DFT results

When AlYO₂S (P4mm) is calculated with PBEsol, the volume is 14.4 Å³ per atom. We ran r²SCAN+D3(BJ) on AlHgSBr (P3m1) and found that its energy of formation is -0.97 eV per atom. We ran BEEF-vdW on layered hexagonal MoMgN₂ (+2% uniaxial strain along [0001]) and found that its volume is 10.0 Å³ per atom. In experiments on unstrained MoMgN2 (P63/mmc), the volume is 9.68 Å³/atom (298 K, diffraction). We ran r2SCAN on BeZnGe2N4 (I-4) (at 4.5 GPa) and found that its volume is 10.0 Å³ per atom. We ran LDA on rock-salt lead(II) selenide (-3.6% uniaxial strain along [111]) and found that its volume is 27.2 Å³ per atom. When unstrained PbSe (Fm-3m) is measured, the volume is 28.45 Å³/atom (120 K, diffraction). When Au₄LuLa₃O₄ (I4mm) is calculated with r2SCAN (remark: without LO-TO splitting), the top optical phonon is 562 cm⁻¹. When SnGaZn₂Cd₄La₂ (C222) is calculated with PBEsol, the energy of formation is -0.31 eV per atom. When IrMoGe (Imma) is calculated with PBEsol (remark: without LO-TO splitting), the top optical phonon is 260 cm⁻¹. We ran rSCAN on Ti3V3C4Si2 (P3m1) (remark: doubtful: it includes the strain energy of another functional's geometry) and found that its energy of formation is -0.78 eV per atom. We ran PBEsol on Nb₅TaZr₂O₁₂ (P1) and found that its calculated band gap is 0.90 eV. We ran PBEsol on Cd₅Rb (P6/mmm) and found that its lowest optical phonon at the zone centre (negative if imaginary) is 51.01 cm⁻¹, its resistivity from phonons at 300 K (in the basal plane) is 54.55 μΩ cm, its resistivity from phonons at 300 K (along c) is 13.92 μΩ cm, its electron-phonon coupling constant λ is 0.845 and its electrons' mean free path at 300 K is 5.881 nm. We ran HSE06 on Al₂Si₂SO₅ (Cm) and found that its calculated band gap is 5.80 eV.